Within DFT-PBE, Hf3CoAu5 [R-3] is found to have a largest local spin magnetic moment μ_spin of 1.460 Bohr magnetons.
Within DFT-PBE, rock-salt zinc monoxide ((001) biaxial strain, ε = +3%) (remark: without LO-TO splitting) is found to have a highest phonon wavenumber at q = 0 (without LO–TO splitting) of 328 cm^-1. In experiments on ZnO (P63mc), the highest zone-centre phonon is 552 cm⁻¹ (the silent B1 mode, at 10 K, by inelastic neutron scattering, on a single crystal).
HfZr2GeO8 [Amm2] was studied in SCAN, where its me* equals 0.61 m_e.
TaReSe4 [P-6m2] was studied in PBE+D3(BJ), where its volume equals 20 Å^3/atom.
Sr2TiMnO6 [Fm-3m] was studied in mBJ, where its largest local spin magnetic moment μ_spin equals 2.582 Bohr magnetons.
Sc5AlN6 [P-6m2] was studied in WC, where its volume equals 13 Å^3/atom.
Within RPBE, AlInN2 [R-3m] is found to have an enthalpy of formation of -0.1 eV atom⁻¹.
GeHfO4 [P-3m1] (P = 2 GPa) was studied in DFT-PBEsol, where its computed minimum direct band gap equals 2.662 eV.
lithium hexafluoromanganate(IV) (Li2MnF6) [P42/mnm] was studied in DFT-r2SCAN (remark: doubtful: it includes the strain energy of another functional's geometry), where its E − E(P-3m1) equals -32.54 meV atom⁻¹.
Within DFT-PBEsol, InAl2Sb3 [Cm] is found to have a mass density of 4.776 g/cm3, an average nearest-neighbour interatomic distance of 2.691 angstrom, an a-axis lattice constant of 16.47 angstrom, a unit-cell parameter b of 4.432 angstrom, a unit-cell parameter c of 10.58 angstrom and a conventional-cell β of 105.9 deg.
Within DFT (LDA), ZrPtSe4 [P21/m] (remark: doubtful: the gap is so narrow that the bands may be inverted) is found to have a hole effective mass (harmonic mean over directions) of 0.531 m_e.
Within DFT (LDA), GdFe2 [F-43m] (remark: doubtful) is found to have a density of states within about 0.2 eV of the Fermi energy of 1.165 states/eV per atom, a spin polarization ratio near the Fermi energy of -16.73 % and a largest local spin magnetic moment μ_spin of 6.761 Bohr magnetons.